Calculations on a freestanding sheet of BiSSbTe$_2$ (2L, θ = 180°, Te atop S) with PBE+D3(BJ) (remark: doubtful) yield a valence band maximum below the vacuum level of 4.82 eV. With MS2, we obtain for ordered TaWGe$_{0.5}$Si$_{3.5}$ (space group Imm2) (SL with (m, n) = (1, 1)) (remark: doubtful: it includes the strain energy of another functional's geometry) a formation energy from the elements of -0.22 eV per atom. With r2SCAN meta-GGA, we obtain for a freestanding sheet of CdI$_2$ (parallel bilayer, I-on-Cd stacking) a calculated E$_{gap}$ of 2.66 eV. Calculations on CuNiRh (space group P3m1) with PET-OMat-S (machine-learned potential) yield a B$_0$ of 182 GPa. With PBE+D3, we obtain for a freestanding sheet of GaSeTeTl (remark: doubtful) a vacuum work function of 4.54 eV. Calculations on La$_3$Pb (space group Pm-3m) with PET-MAD-S 1.6 (machine-learned potential) yield a formation energy from the elements of -0.47 eV per atom. Calculations on Au$_2$ErTh (space group Pmma) (SL with (m, n) = (1, 1)) with r2SCAN meta-GGA yield a net spin moment of 0.67 μB per atom. With optB86b-vdW, we obtain for a freestanding sheet of MoTe$_2$ (bilayer, parallel stacking, Te over Te) a conduction band minimum below the vacuum level of 3.96 eV. With PET-OMat-S+D3(BJ) (machine-learned potential), we obtain for WMoSe4 (space group P-6m2) an atomic volume of 19.9 Å3/atom. Calculations on In2AsP (space group P-4m2) with DFT (PBE) yield a calculated E$_{gap}$ of 0.00 eV. With MACE-MPA-0 (machine-learned potential), we obtain for ordered Ta$_2$Mo$_{0.5}$W$_{0.5}$Co (space group P4/nmm) (SL with (m, n) = (2, 2)) an atomic volume of 15.6 Å3/atom. Calculations on In2B2N2SbAs (space group R3m) (2 + 2 superlattice) with r2SCAN meta-GGA yield a formation energy from the elements of -0.06 eV per atom. Calculations on a freestanding sheet of BN (parallel bilayer, N-on-B stacking) with PBE+D2 yield a bilayer binding energy of 0.422 J m-2. Calculations on a freestanding sheet of InS (bilayer, parallel stacking, S over S) with PBE+D3(BJ) yield a unit-cell edge length a of 3.857 Å, a mean distance to the closest neighbouring atom of 2.529 Å, a thickness between the outermost atoms of 13.99 Å and a center-to-center interlayer distance of 8.799 Å. With DFT (PBE), we obtain for ThCr2Si2-type Co$_2$P$_2$Sr (space group I4/mmm) a DOS near E$_F$ (about ±0.4 eV) of 0.690 states/eV per atom, a spin polarization near E$_F$ of 17.85 % and a largest atomic spin magnetic moment of 0.394 μ_B. With r2SCAN meta-GGA, we obtain for cubic perovskite LaO$_3$Sc (space group Pm-3m) a density of 5.803 g/cm^3, a mean distance to the closest neighbouring atom of 2.192 Å, a unit-cell edge length a of 4.048 Å and an average bond length from Sc to its 6 closest atoms of 2.024 Å. In experiments on LaO3Sc (perovskite, Pnma), the density is 5.786 g/cm³ (from unit-cell volume). Calculations on CoNiGeSi (space group Pm) (1 + 1 superlattice) with rSCAN yield a DOS near E$_F$ (about ±0.4 eV) of 0.382 states/eV per atom. Calculations on ordered CoGe$_{0.5}$Si$_{0.5}$ (space group Pmn2$_1$) with rSCAN yield a net spin moment of 0.26 μB per atom. With DFT (PBEsol), we obtain for Ca$_3$La$_3$Pb$_2$ (space group R-3m) (SL with (m, n) = (2, 2)) an atomic volume of 31.1 Å3/atom. Calculations on HfTiO4 (space group Pmma) (2 + 2 superlattice) with B3LYP yield a calculated E$_{gap}$ of 3.80 eV. Experimentally, HfTiO4 (orthorhombic, Pbcn) has an optical gap of 3.42 eV (nanostructure, nanocrystalline sputtered film, allowed indirect transition, optical transmission). Calculations on Co$_2$Fe$_2$NiPd (space group P3m1) (SL with (m, n) = (2, 2)) with PET-OMat-S (machine-learned potential) yield an atomic volume of 11.8 Å3/atom. With DFT (PBEsol), we obtain for ordered Al$_{0.25}$In$_{0.25}$Ga$_{0.5}$Sb (space group P3m1) (SL with (m, n) = (2, 2)) a formation energy from the elements of -0.08 eV per atom. With WC, we obtain for ordered Ba$_{0.5}$Sr$_{0.5}$TiO$_3$ (space group Fm-3m) (SL with (m, n) = (1, 1)) a calculated E$_{gap}$ of 1.68 eV. Measurements on Ba0.5Sr0.5TiO3 (alloy, Pm-3m) find a band gap of 3.46 eV (film, optical absorption edge). With LAK, we obtain for BaCaZrNbO6 (space group Amm2) (2 + 2 superlattice) a DOS near E$_F$ (about ±0.4 eV) of 0.146 states/eV per atom.